DFT results

Hf3NiSi4 in Pm, monoclinic, (010) in-plane biaxial strain of +1.5%
functional: PBE
average volume per atom: 16.6 Å^3/atom

LuNi4Sn in F-43m, +1% biaxial strain in the (001) plane
functional: PBE
average volume per atom: 14.4 Å^3/atom
experimental value: unstrained LuNi4Sn (F-43m): volume = 14.18 Å³/atom (diffraction)

NaGaTe2 in I4/mcm, tetragonal
functional: PBEsol
average volume per atom: 27.6 Å^3/atom

B2 YZn
functional: r²SCAN
average volume per atom: 22.6 Å^3/atom
experimental value: volume = 22.56 Å³/atom (diffraction)

In2NSb in R3m
functional: PBEsol
average volume per atom: 23.4 Å^3/atom

PbSiC2 in P6_3mc, hexagonal
functional: PBE
average volume per atom: 14.4 Å^3/atom

TiSO5 in Pnma, orthorhombic
functional: PET-OMAD-S (machine-learned potential)
average volume per atom: 13.7 Å^3/atom
experimental value: volume = 12.95 Å³/atom (298 K, diffraction)

MoReSn2S8 in P3m1
functional: PBE+D3(BJ)
average volume per atom: 19.6 Å^3/atom

Ni2AsBi in P-6m2, hexagonal, (0001) in-plane biaxial strain of +1.5%
functional: PBEsol
average volume per atom: 16.5 Å^3/atom

In2GaP2Sb in P3m1, trigonal
functional: LDA
average volume per atom: 26.1 Å^3/atom

Ni3Cu3Sn2 in Pm, monoclinic
functional: PBEsol
average volume per atom: 13.0 Å^3/atom

CuSbTe2 in R-3m
functional: PBE
average volume per atom: 25.8 Å^3/atom

BVO4 in I-4, tetragonal, uniaxially strained by +0.8% along [110]
functional: PET-MAD-S 1.6 (machine-learned potential)
average volume per atom: 13.6 Å^3/atom

SnPt2Se6 in P-3m1, trigonal
functional: r²SCAN+D3(BJ)
average volume per atom: 22.8 Å^3/atom

K5NaSe3 in P-62m
functional: r²SCAN
average volume per atom: 36.4 Å^3/atom

K3Sb in P63/mmc
functional: vdW-DF2
average volume per atom: 44.2 Å^3/atom
experimental value: volume = 42.02 Å³/atom (diffraction)

Sc2GeHfO7 in Cm, monoclinic, (001) in-plane biaxial strain of +2%
functional: PBE
average volume per atom: 14.1 Å^3/atom

Y3TaO7 in C222_1, orthorhombic, uniaxially strained by +1% along [010]
functional: CHGNet 0.3.0 (machine-learned potential)
average volume per atom: 13.8 Å^3/atom
experimental value: unstrained Y3TaO7 (C2221): volume = 13.17 Å³/atom (diffraction)

CuAlO2 in R3m, rhombohedral
functional: MACE-MPA-0 (machine-learned potential)
average volume per atom: 11.6 Å^3/atom
experimental value: CuAlO2 (R-3m): volume = 10.04 Å³/atom (diffraction)

SnGeSi6 in R3m, at 2 GPa
functional: LDA
average volume per atom: 20.8 Å^3/atom

InSb3S6 in R3m, rhombohedral
functional: PBE+D3(BJ)
average volume per atom: 23.2 Å^3/atom

TiVSi4 in F222
functional: PET-MAD-S 1.6 (machine-learned potential)
average volume per atom: 13.1 Å^3/atom

InGaSb2 in Cm, monoclinic, Cm ordered phase
functional: MACE-MPA-0 (machine-learned potential)
average volume per atom: 32.9 Å^3/atom

pyrite-type RhTe2
functional: PBE
average volume per atom: 23.2 Å^3/atom
experimental value: volume = 22.27 Å³/atom (diffraction)